r2SCAN run on PdCuBiSeS in Cmc2_1 finished: ΔEf = -0.32 eV per atom
PBEsol run on Mg3CoO4 in Cmmm (remark: without LO-TO splitting) finished: highest-frequency Γ mode without LO–TO splitting = 559 cm⁻¹
r2SCAN run on CuAu-I-type MnNi finished: ΔEf = -0.22 eV per atom
rev-vdW-DF2 run on Hf3VSe7Te in P3m1 finished: average DOS within approximately ±0.4 eV of the Fermi level = 0.319 states/eV per atom, spin polarization near the Fermi level = 48.63 %, largest atomic spin magnetic moment = 1.269 Bohr magnetons
PET-OMat-S (machine-learned potential) run on MnFe2Ge3 in Cmmm finished: frequency of the lowest Γ-point optical mode (negative values denote imaginary frequencies) = 139.7 cm⁻¹
PBEsol run on VNb5Sn2 in P-4m2, biaxially strained by -0.8% in the (100) plane finished: calculated band-gap energy = 0.00 eV
r2SCAN+D3(BJ) run on Na2PdI6 in R-3 (remark: without LO-TO splitting) finished: highest-frequency Γ mode without LO–TO splitting = 197 cm⁻¹
PBEsol run on tin nitride in Pnma (remark: without LO-TO splitting) finished: highest-frequency Γ mode without LO–TO splitting = 717 cm⁻¹
HSE12 run on PdSiS in Pca2_1 finished: calculated direct band gap = 1.440 eV
PBEsol run on D019 WIr3, shear strain of +2.25% between the [11-20] and [1-100] directions finished: average DOS within approximately ±0.2 eV of the Fermi level = 0.527 states/eV per atom, E(ε) − E(0) = 5.353 meV atom⁻¹, σ_shear = 5.287 GPa
AM05 run on La6FeBi2 in P-62m finished: net magnetization = 0.07 μ_B/atom
r2SCAN+D3(BJ) run on GaSeBr7 in Pc, +2% uniaxial strain along [100] finished: cell volume per atom = 33.8 Å3/atom; vs experimental value: unstrained GaSeBr7 (Pc): volume 33.69 Å³/atom (208 K, diffraction)